Q: What does BEEF-vdW give for CaZn (Pm-3m)?
A: The computed bandgap is 0.0 eV.

Task: estimate the HSE06 result for Bi4SeTe5 (R-3m) (-0.8% uniaxial strain along [1-100]).
Answer: computed bandgap 0.7 eV

Q: What does r²SCAN+SOC give for La4Pd2Zn2BC (I4/mmm) (-1.2% strain applied along the [100] axis)?
A: The computed bandgap is 0.0 eV.

Q: What does DD-r²SCANH give for Sc2Al3N5 (Imm2)?
A: The computed bandgap is 4.5 eV.

Task: estimate the AM05 result for ZnCdC2N4 (P2/m).
Answer: computed bandgap 2.0 eV

Task: estimate the HSE06 result for CaSnTe2 (P4/mmm) ((001) in-plane biaxial strain of -1.5%) (remark: doubtful).
Answer: computed bandgap 0.5 eV

Task: estimate the rSCAN result for SrTiPt2In (I-4m2) (in the unit cell of SrTiPt2Al).
Answer: computed bandgap 0.0 eV

Task: estimate the HSE06 result for CrRh4CuGa2 (P4/mmm).
Answer: computed bandgap 0.0 eV

Task: estimate the HSE06 result for Sc3RuAg2 (P4/mmm) (-1% strain applied along the [001] axis).
Answer: computed bandgap 0.0 eV

Task: estimate the r2SCAN result for GaAl4P5 (I-4) ((001) in-plane biaxial strain of -1.6%).
Answer: computed bandgap 1.8 eV

Task: estimate the HSEsol result for BaCu2Ni (R3m).
Answer: computed bandgap 0.0 eV

Task: estimate the r²SCAN+SOC result for HfScAu8Zn2 (P-1) (external pressure of 4.5 GPa).
Answer: computed bandgap 0.0 eV

Q: What does r²SCAN+SOC give for Ca6InGaO2 (Fm-3m) (external pressure of 1 GPa)?
A: The computed bandgap is 0.0 eV.

Q: What does revTPSS give for ZrTiW2Si2 (P4mm)?
A: The computed bandgap is 0.0 eV.

Task: estimate the HSE12+SOC result for SrSbN (P21/m).
Answer: computed bandgap 0.0 eV

Task: estimate the PBEsol+DMFT result for Ti2S (P63/mmc) (in the unit cell of Hf2S).
Answer: computed bandgap 0.0 eV
Experimentally, unstrained Ti2S (Pnnm) has a band gap of 0 eV (metallic, no gap).

Q: What does r2SCAN give for Zr2NbSb (Ama2)?
A: The computed bandgap is 0.0 eV.

Q: What does optB88-vdW give for Sn3SiGe4 (Amm2) (-0.5% biaxial strain in the (100) plane)?
A: The computed bandgap is 0.0 eV.

Q: What does LAK give for Sr3Mg2Cu2As4 (P-3m1)?
A: The computed bandgap is 0.7 eV.

Task: estimate the WC result for BaHfAs2 (P63/mmc).
Answer: computed bandgap 0.0 eV

Task: estimate the HSE12 result for Al3NPAs (P3m1).
Answer: computed bandgap 0.5 eV

Q: What does HSE06 give for WAlSe4 (Cmmm)?
A: The computed bandgap is 0.0 eV.

Task: estimate the r²SCAN+rVV10 result for Mg4ZnCdS6 (C2/m) (external pressure of 10 GPa).
Answer: computed bandgap 2.3 eV

Q: What does PBEsol give for AuHg2InTe4 (I-42m)?
A: The computed bandgap is 0.0 eV.

Q: What does RS-DDH give for MgCdS2 (C2/m)?
A: The computed bandgap is 2.6 eV.

Q: What does DD-RSH-CAM give for epsilon-indium(II) selenide (shear strain of +3.38% between the [1-100] and [0001] directions)?
A: The computed bandgap is 1.5 eV.
In the lab, unstrained InSe (P-6m2) shows a band gap of 1.31 eV (4 K, near-band-edge photoluminescence peak).

Q: What does HSE03+SOC give for BaPtAuGe2 (I-4m2)?
A: The computed bandgap is 0.0 eV.

Q: What does OFR2 give for MgCu4P2 (P42/mnm) ((001) in-plane biaxial strain of -2.4%)?
A: The computed bandgap is 0.0 eV.

Task: estimate the HSE06 result for RbNaTeCl6 (P312) (-2.4% strain applied along the [1-100] axis).
Answer: computed bandgap 3.9 eV

Task: estimate the vdW-DF-cx result for dititanium nitride (Ti2N) (Cmcm).
Answer: computed bandgap 0.0 eV

Q: What does PBEsol+DMFT give for Nb6PtAu (Pm-3)?
A: The computed bandgap is 0.0 eV.

Q: What does PBE0 give for Ga4P2AsSb (P-4m2)?
A: The computed bandgap is 2.0 eV.